With r2SCAN, we obtain for orthorhombic Al3As4In2P [Imm2, No. 44] a lattice constant a of 4.094 Å, a lattice constant b of 4.105 Å, a lattice constant c of 29.05 Å, a density of 4.362 g/cm³ and a mean distance to the nearest neighbour of 2.477 Å.

Calculations on Sc4Au3Cu [P4/mmm] with r2SCAN yield a lattice constant a of 3.350 Å, a lattice constant c of 13.43 Å, a density of 9.192 g/cm³, a mean distance to the nearest neighbour of 2.893 Å, a shortest distance from Cu to its first shell of neighbours of 2.846 Å and a longest distance from Cu to its first shell of neighbours of 2.846 Å.

With r2SCAN, we obtain for Lu2O3 [Cmcm] a lattice constant a of 3.173 Å, a lattice constant b of 10.49 Å, a lattice constant c of 7.593 Å, a density of 10.46 g/cm³, a mean distance to the nearest neighbour of 2.205 Å and a shortest distance from Lu to its first shell of neighbours of 2.179 Å. In the lab, Lu2O3 (phase not stated) shows a density of 9.42 g/cm³ (cubic).

With r2SCAN, we obtain for tetragonal Ag2Au8NbTa [P4/mmm, No. 123] a lattice constant a of 2.916 Å, a lattice constant c of 24.64 Å, a density of 16.36 g/cm³, a mean distance to the nearest neighbour of 2.884 Å, a shortest distance from Ta to its first shell of neighbours of 2.863 Å and a longest distance from Ta to its first shell of neighbours of 2.916 Å.

Calculations on tetragonal NPY2 [P4/nmm, No. 129] (at p = 2 GPa) with r2SCAN yield a lattice constant a of 4.324 Å, a lattice constant c of 8.466 Å, a density of 4.674 g/cm³, a mean distance to the nearest neighbour of 2.384 Å and a mean distance from the Y site to its first shell of neighbours of 2.270 Å.

Calculations on monoclinic Cd3PbS4 [Pm, No. 6] with HSE06 yield a lattice constant a of 7.095 Å, a lattice constant b of 4.203 Å, a lattice constant c of 7.432 Å, a density of 5.051 g/cm³ and a mean distance to the nearest neighbour of 2.574 Å.

Calculations on thortveitite-type In2O7Si2 (+2% uniaxial deformation along [001]) with PBEsol yield a lattice constant a of 6.601 Å, a lattice constant b of 8.587 Å, a lattice constant c of 4.826 Å, a density of 4.952 g/cm³, a mean distance to the nearest neighbour of 1.726 Å and a shortest distance from Si to its first shell of neighbours of 1.622 Å. When In2O7Si2 (C2/m) is measured, a = 6.626, b = 8.604, c = 4.707 Å (single crystal, 300 K, single-crystal X-ray diffraction, on the paper's own axes). When unstrained In2O7Si2 (C2/m) is measured, the density is 5112 kg/m³, or 5.112 g/cm³.

Calculations on C52H32N6 [P-1] (at 1 GPa) with HSE06+D3 yield a lattice constant a of 8.152 Å, a lattice constant b of 8.482 Å, a lattice constant c of 14.31 Å, a density of 1.424 g/cm³, a mean distance to the nearest neighbour of 1.161 Å and a shortest distance from C to its first shell of neighbours of 1.077 Å. In the lab, C52H32N6 (P-1) shows a = 8.654, b = 8.868, c = 14.316 Å (single crystal, 295 K, single-crystal X-ray diffraction, on the paper's own axes).

Calculations on monoclinic NbP2 [C2/m, No. 12] (under biaxial strain of +3% in the (001) plane) with r2SCAN yield a lattice constant a of 9.137 Å, a lattice constant b of 3.393 Å, a lattice constant c of 7.480 Å, a density of 5.136 g/cm³, a mean distance to the nearest neighbour of 2.484 Å and a shortest distance from P to its first shell of neighbours of 2.216 Å. Measurements on unstrained NbP2 (C2/m) find a density of 5.392 g/cm³ (X-ray).

With HSE06+D3, we obtain for triclinic C18H10Cl2O2S2 [P-1, No. 2] (at p = 1 GPa) a lattice constant a of 3.799 Å, a lattice constant b of 8.667 Å, a lattice constant c of 11.11 Å, a density of 1.797 g/cm³, a mean distance to the nearest neighbour of 1.263 Å and a shortest distance from O to its first shell of neighbours of 1.224 Å. In the lab, C18H10Cl2O2S2 (P-1) shows a = 3.861, b = 8.825, c = 11.232 Å (single crystal, 130 K, single-crystal X-ray diffraction, on the paper's own axes).

With HSE06+D3, we obtain for C2H6Cl5SeTa [Cmc21] a lattice constant a of 8.177 Å, a lattice constant b of 12.14 Å, a lattice constant c of 10.95 Å, a density of 2.855 g/cm³, a mean distance to the nearest neighbour of 1.633 Å and a shortest distance from H to its first shell of neighbours of 1.086 Å.

Calculations on orthorhombic C2Si5Sn [Pmm2, No. 25] with r2SCAN yield a lattice constant a of 2.729 Å, a lattice constant b of 8.305 Å, a lattice constant c of 5.179 Å, a density of 4.005 g/cm³, a mean distance to the nearest neighbour of 2.034 Å and a shortest distance from C to its first shell of neighbours of 1.612 Å.

Calculations on orthorhombic Br4CN2S3 [Pna21, No. 33] (at p = 1 GPa) with r²SCAN+D3(BJ) yield a lattice constant a of 7.428 Å, a lattice constant b of 12.26 Å, a lattice constant c of 9.761 Å, a density of 3.405 g/cm³, a mean distance to the nearest neighbour of 1.889 Å and a shortest distance from Br to its first shell of neighbours of 2.216 Å.

With r2SCAN, we obtain for Hf3NbC2Si2 [P3m1] (+4.5% uniaxial strain along [1-100]) a lattice constant a of 3.347 Å, a lattice constant c of 12.97 Å, a density of 9.636 g/cm³, a mean distance to the nearest neighbour of 2.371 Å, a shortest distance from Si to its first shell of neighbours of 2.686 Å and a longest distance from Si to its first shell of neighbours of 2.794 Å.

With HSE06, we obtain for monoclinic CaHfNa2Te4 [P2/m, No. 10] (under biaxial strain of -1% in the (010) plane) a lattice constant a of 7.536 Å, a lattice constant b of 4.327 Å, a lattice constant c of 7.781 Å, a density of 5.327 g/cm³, a mean distance to the nearest neighbour of 3.008 Å and a shortest distance from Hf to its first shell of neighbours of 2.881 Å.

With HSE06+D3, we obtain for monoclinic C4H5ClN2O4 [P21/c, No. 14] (at p = 6 GPa) a lattice constant a of 4.857 Å, a lattice constant b of 8.198 Å, a lattice constant c of 14.24 Å, a density of 2.230 g/cm³, a mean distance to the nearest neighbour of 1.193 Å and a shortest distance from Cl to its first shell of neighbours of 1.421 Å. When C4H5ClN2O4 (P21/c) is measured, a = 5.276, b = 8.627 Å (294 K, diffraction, on the paper's own axes).